Computed values

Experimentally, LaScO3 (Pnma) has a volume of 13.31 Å³/atom (diffraction). When lanthanum scandium oxide [P3m1, #156] is calculated with GGA-PBEsol, the average volume per atom is 14 Å³ per atom. We ran SevenNet-0 (machine-learned potential) on ordered Sn₀.₅Si₀.₅O₂ [F4̄3m, #216] and found that its average volume per atom is 23 Å³ per atom. When Sc₂AlInN₄ [Imma, #74] (at a pressure of 6 GPa) is calculated with PET-OMat-S (machine-learned potential), the average volume per atom is 11 Å³ per atom. We ran GGA-PBE on CuPt-ordered In₀.₅Ga₀.₅Sb (uniaxial [0001] strain of +2.4%) and found that its average volume per atom is 34 Å³ per atom. We ran Stillinger-Weber (force field) on Cd₃Zn₃S₅Se [P3m1, #156] and found that its average volume per atom is 23 Å³ per atom. When Be3VO4 [Pm-3m] is calculated with r²SCAN, the average volume per atom is 7 Å³ per atom. We ran GGA-PBEsol on Cd2ZnS2Se [P3m1] (+0.75% biaxial strain in the (0001) plane) and found that its average volume per atom is 24 Å³ per atom. We ran r²SCAN on wurtzite beryllium selenide (+1.5% biaxial strain parallel to (0001)) and found that its average volume per atom is 18 Å³ per atom. When HfWN [P31m] (+1.6% biaxial strain in the (11-20) plane) is calculated with SevenNet-0 (machine-learned potential), the average volume per atom is 14 Å³ per atom. We ran PET-OMat-S (machine-learned potential) on Ag9In2Sn [P-3m1] and found that its average volume per atom is 19 Å³ per atom. We ran CHGNet 0.3.0+D3(BJ) (machine-learned potential) on InGa₃As₂Sb₂ [Pm, #6] (-1% biaxial strain parallel to (001)) and found that its average volume per atom is 27 Å³ per atom. We ran GGA-PBEsol on lutetium orthoaluminate [Imma, #74] and found that its average volume per atom is 10 Å³ per atom. When Cr₂FeCoO₆ [R3, #146] (+0.5% biaxial strain parallel to (112̄0)) is calculated with SevenNet-0 (machine-learned potential), the average volume per atom is 10 Å³ per atom. We ran PET-MAD-S 1.6 (machine-learned potential) on LaTiAl₄ [P6/mmm, #191] (uniaxial [112̄0] strain of +1.5%) and found that its average volume per atom is 20 Å³ per atom. We ran rev-vdW-DF2 on ordered W₀.₅Mo₀.₅Te₂ [P6̄m2, #187] and found that its average volume per atom is 26 Å³ per atom. When Mg2SSe [P3m1] (-1% uniaxial strain along [0001]) is calculated with r2SCAN+D3(BJ), the average volume per atom is 24 Å³ per atom. When LiNbO3 (R-3) is measured, the volume is 11.26 Å³/atom (diffraction). We ran MACE-MPA-0 (machine-learned potential) on ilmenite-type LiNbO3 [R-3] and found that its average volume per atom is 12 Å³ per atom. Experiment gives Li8PbO6 (R-3) a volume of 9.24 Å³/atom (diffraction). We ran LAK on octalithium plumbate [R3̄, #148] and found that its average volume per atom is 9 Å³ per atom. When ordered PdSi₀.₂₅Ge₀.₇₅ [Pm, #6] is calculated with PET-OMat-S (machine-learned potential), the average volume per atom is 16 Å³ per atom. We ran rev-vdW-DF2 on CdSiSe₂ [P6̄m2, #187] and found that its average volume per atom is 26 Å³ per atom. We ran MACE-MPA-0 (machine-learned potential) on NbMnIrNi [Pmm2] (-1% uniaxial strain along [100]) and found that its average volume per atom is 14 Å³ per atom. We ran SevenNet-0 (machine-learned potential) on BaPbTi2O6 [I4mm] and found that its average volume per atom is 14 Å³ per atom. When ordered Hf₀.₅Ti₀.₅O₂ [Pc, #7] (+1% biaxial strain parallel to (001)) is calculated with GGA-PBE, the average volume per atom is 11 Å³ per atom. We ran GGA-PBE on Ti₂Mo₂CN [I4̄m2, #119] and found that its average volume per atom is 13 Å³ per atom. We ran GGA-PBEsol on Mo₃Sn [P6₃/mmc, #194] and found that its average volume per atom is 17 Å³ per atom. We ran PET-MAD-S 1.6 (machine-learned potential) on SnGe₂Se₃ [P3̄m1, #164] (+1% biaxial strain parallel to (0001)) and found that its average volume per atom is 24 Å³ per atom. When ordered Zr₀.₅Ti₀.₅O₂ [Cmmm, #65] (+2% biaxial strain parallel to (001)) is calculated with GGA-PBE, the average volume per atom is 12 Å³ per atom. Experimentally, unstrained Cu3PSe4 (Pmn21) has a volume of 20.45 Å³/atom (diffraction). When copper selenophosphate [Pmn2₁, #31] (+1% biaxial strain parallel to (100)) is calculated with GGA-PBEsol, the average volume per atom is 20 Å³ per atom. Measurements on unstrained Al2O3 (Pna21) find a volume of 8.97 Å³/atom (diffraction). We ran PET-OMat-S+D3(BJ) (machine-learned potential) on kappa-aluminium oxide (-1% biaxial strain parallel to (001)) and found that its average volume per atom is 9 Å³ per atom. When YGa2AlP4 [Pm] is calculated with LDA, the average volume per atom is 22 Å³ per atom. When Pt3NiGe2Si2 [Pm] (-2.4% uniaxial strain along [001]) is calculated with revPBE, the average volume per atom is 16 Å³ per atom. When Cd₂Zn₃S₄Se [R3m, #160] is calculated with GGA-PBEsol, the average volume per atom is 22 Å³ per atom.